DFT results

crystal; symmetry; case; lab value; theory; remark; result
Cd7S2Se2Te3; R3m; -; -; PET-OMat-S+D3(BJ) (machine-learned potential); -; lowest optical phonon at the zone centre (negative if imaginary) 14.47 cm⁻¹
Al4Pb2PtSc2; I4/mmm; -; -; OFR2; doubtful: it includes the strain energy of another functional's geometry; formation energy -0.51 eV per atom
3R-CCuNS; -; -; CCuNS (Pbca): volume 16.53 Å³/atom (diffraction); PET-OMat-S (machine-learned potential); -; volume 17.5 Å³ per atom
GaIn3SSe2Te; P2/m; +0.75% shear deformation between [100] and [010]; -; HSE06+D3; -; calculated band gap 1.19 eV
Li7Mn5O12; P2/m; -3% (100) biaxial strain, out-of-plane dimension fixed; -; OFR2; -; net magnetic moment 0.50 μB per atom
Al2Co2CuTi; Amm2; -; -; MS-B86bl; doubtful: it includes the strain energy of another functional's geometry; formation energy -0.45 eV per atom
Al2Ga3In2N7; R3m; -; -; PET-OMat-S (machine-learned potential); -; formation energy -0.54 eV per atom
germanium disulfide; I-42d; -1.5% axial strain in the [001] direction; unstrained GeS2 (amorphous): optical gap 3.07 eV; RS-DDH; -; calculated band gap 4.13 eV
Co4NbSi4V3; Pm; -; -; GGA-PBEsol; -; formation energy -0.69 eV per atom
Al2S4Te; C2/m; +3% shear deformation between [010] and [100]; -; rMS-RPBEl; -; hole mass (harmonic mean over directions) 1.040 m_e
Mg4STe3; R3m; -; -; HSE06 hybrid DFT; -; "calculated smallest direct gap 2.628 eV; hole mass (harmonic mean over directions) 0.493 m_e"
C4H6I2N2Zn; Cmcm; -; -; rVV10; -; lowest optical phonon at the zone centre (negative if imaginary) -163.7 cm⁻¹
Ba2O6SnZr; P4/mmm; -; BaZr0.5Sn0.5O3 (alloy, Pm-3m): band gap 4.2 eV (UV-vis diffuse reflectance at room temperature); r2SCAN meta-GGA; -; calculated band gap 2.95 eV
cubic strontium titanate; -; (111) biaxial strain, ε = +2.4%; unstrained SrTiO3 (Pm-3m): volume 11.91 Å³/atom (diffraction); r2SCAN meta-GGA; -; volume 12.3 Å³ per atom
MgS2; R-3m; -; -; HSE06 hybrid DFT; -; calculated smallest direct gap 2.198 eV
BaCa3Se4; Cmmm; cell parameters taken from BaCa3S4; -; HSE06 hybrid DFT; -; elastic Debye temperature 319.8 K
Mn2V2W; R-3m; -; -; DFT-LDA; -; density of states within about 0.2 eV of the Fermi level 1.031 states/eV per atom
CuO8Zn7; P4/mmm; -; -; GGA-PBEsol; -; elastic Debye temperature 473.8 K
AuNb; P4/mmm; -; -; DFT-LDA; -; "reflectance at 589 nm 60.12 %; refractive index at 589 nm 2.346; extinction coefficient at 589 nm 3.512; refractive index at 193 nm 2.028; extinction coefficient at 193 nm 2.631; lowest optical phonon at the zone centre (negative if imaginary) 143.7 cm⁻¹"
AlCrHfRu; F-43m; (111) biaxial strain, ε = +0.8%; -; r²SCANh; -; largest spin moment on one atom 3.414 μB
HgI; I4/mmm; at 1 GPa; HgI (I4/mmm): band gap 2.37 eV (at 300 K, by optical absorption, on a single crystal); evGW@r²SCAN; -; calculated band gap 2.75 eV
Al2CuNi3; P3m1; (11-20) biaxial strain, ε = -2.4%; -; r2SCAN meta-GGA; -; "lattice constant a 2.605 Å; lattice constant c 11.50 Å; density 7.051 g/cm³; mean distance to the nearest neighbour 2.399 Å; shortest distance from Ni to its first shell of neighbours 2.383 Å; longest distance from Ni to its first shell of neighbours 2.699 Å"
potassium cyanide; R3m; -; -; PET-OMat-S (machine-learned potential); -; volume 20.4 Å³ per atom
NiPtPd4Au2; I4/mmm; -; -; EAM (force field); -; volume 14.9 Å³ per atom